Simulation summary

Co3 Ni1 Si4 (R3), at 3 gigapascals
functional: DFT-LDA
N(E) within ~0.2 eV of E_F: 0.377 states/eV per atom

delta-TiN, +1% biaxial strain parallel to (001)
functional: GFN1-xTB (tight binding)
ΔE vs. the undeformed cell: 2.543 meV/atom
⟨σ_∥⟩ (tension positive): 3.679 GPa

beta-Si3N4 (P63/m), started as P63/m
functional: DFT (PBE)
remark: doubtful: it includes the strain energy of another functional's geometry
ΔH_f: -1.1 eV per atom
measured: formation enthalpy -828 kJ/mol, or -1.226 eV/atom (powder, 298.15 K, fluorine combustion calorimetry)

As4 Ga1 In3 (P-43m), under uniaxial strain of -0.8% in the [111] direction
functional: PBE+D3
ΔE vs. the undeformed cell: 0.471 meV/atom
axial stress under uniaxial loading (tensile positive): -0.655 GPa

Nb1 O2 Se1 Sr1 (P4/mmm), at 5 gigapascals
functional: DFT-LDA
atomic volume: 16 Å^3/atom

MnCd3 (P4/mmm)
functional: MACE-MPA-0 (machine-learned potential)
remark: doubtful: it relaxed to a cell whose proportions differ from the given one's by over 8%
atomic volume: 20 Å^3/atom

Si, atomically thin sheet
functional: GFN1-xTB (tight binding)
mean in-plane stiffness (2D Young's modulus): 56.93 N/m

h-MgO (P63/mmc), under uniaxial strain of +1.5% in the [0001] direction
functional: DFT (r2SCAN)
calculated E_g: 3.8 eV
measured: unstrained MgO (rock-salt, Fm-3m): band gap 8.0 eV (approximate value)

Mo1 O9 Te2 (Cmmm)
functional: DFT (PBEsol)
ρ_calc: 4.745 g/cc
average nearest-neighbor distance ⟨d_NN⟩: 1.894 angstrom
unit-cell parameter a: 7.225 angstrom
lattice constant b: 12.69 angstrom
lattice parameter c: 3.781 angstrom
average nearest-neighbor distance at the 6-coordinate Te site: 1.903 angstrom

C2 Ge1 Zr1 (P63mc), at 6 gigapascals
functional: hybrid DFT (HSE06)
calculated E_g: 1.7 eV

F6 Li1 Na5 (C2/m), under uniaxial strain of -1.5% in the [100] direction
functional: DFT (PBEsol)
orientationally averaged effective hole mass (harmonic average): 2.442 m0
ΔE vs. the undeformed cell: 0.697 meV/atom
axial stress under uniaxial loading (tensile positive): -1.264 GPa

N5 Nb2 Ti2 V1 (I4mm), +1% biaxial strain parallel to (100)
functional: BLYP
atomic volume: 11 Å^3/atom

N2 Ta1 W1 (Pmm2), +2% biaxial strain parallel to (010)
functional: PET-OMat-S (machine-learned potential)
minimum optical phonon frequency ω_min at the Γ point (imaginary modes negative): 131.5 cm⁻¹

In4 Mg1 O8 Zn1 (F-43m), at 9 gigapascals
functional: PET-OMat-S+D3(BJ) (machine-learned potential)
atomic volume: 12 Å^3/atom

Se1 Te1 W1, atomically thin sheet, strained +1.2% along both in-plane axes
functional: DFT-LDA
minimum optical phonon frequency ω_min at the Γ point (imaginary modes negative): 141.7 cm⁻¹

Mg2 S1 Se1 (P-4m2), +2.4% biaxial strain parallel to (001)
functional: DFT (r2SCAN)
ΔE vs. the undeformed cell: 4.050 meV/atom
⟨σ_∥⟩ (tension positive): 1.087 GPa